Li2CaMgI6 (R3) was studied in DFT (PBEsol), where its bulk modulus equals 22 GPa.
Mg2 Pb1 Te4 Zn1 (No. 25) (on the lattice of HgMg2ZnTe4) was studied in MS1, where its computed E_g equals 0.92 eV.
Within HSE06 hybrid DFT, O5 Sr4 Zn1 (No. 79) (on the lattice of Ca4ZnO5) is found to have a computed E_g (direct) of 4.856 eV.
Within sX-LDA, ordered HgSe₀.₅Te₀.₅ (No. 115) (P-4m2 order with 67% unlike pairs) is found to have a computed E_g of 0.00 eV.
Within rVV10, C₆H₁₄O₅ (No. 5) is found to have a lowest optical phonon frequency at Γ (imaginary shown as negative) of 78.66 1/cm.
Experimentally, InS (Pnnm) has a band gap of 1.9 eV (single crystal, 300 K, optical measurements). Within PBEsol+D3, InS (indium monosulfide) (No. 58) is found to have a computed E_g of 1.61 eV.
As4 Fe2 Mo1 W1 (No. 6) was studied in vdW-DF2, where its computed E_g equals 0.00 eV.
Cu4 Ga1 Y5 (No. 123) (+2.4% uniaxial strain along [001]) was studied in DFT (PBEsol) (remark: doubtful), where its strain energy E_s equals 3.746 meV atom⁻¹.
Within r2SCAN meta-GGA, Mg3 O6 Sc2 (No. 160) is found to have an electron effective mass of 0.78 m0.
BaAuCdGe2 (I-4m2) was studied in r2SCAN meta-GGA, where its formation energy from the elements equals -0.49 eV/atom.
Within r2SCAN meta-GGA, Al2 Pd1 (No. 225) is found to have a bulk modulus of 121 GPa.
Within DFT (PBEsol), Cu3 Pb3 Se5 Te1 (No. 156) (on the lattice of Sn3Pb3Se5Te) is found to have a density of states within about 0.4 eV of the Fermi energy of 0.549 states/eV per atom.
Within PBEsol+DMFT, Mg2 O3 Pd1 (No. 71) (+2.25% shear strain between [100] and [010]) is found to have a computed E_g of 1.25 eV.
Hf2ZrTiO8 (P-42m) (-0.5% biaxial strain in the (001) plane) was studied in DFT (PBEsol) (remark: doubtful), where its electron effective mass equals 1.95 m0.
Within MACE-MPA-0+D3(BJ) (machine-learned potential), LiLaSe2 (R-3m) is found to have a lowest optical phonon frequency at Γ (imaginary shown as negative) of 120.2 1/cm.
Within GFN1-xTB (tight binding), Cd1 Nb8 (No. 139) is found to have a mean atomic volume of 18.9 Å³/atom.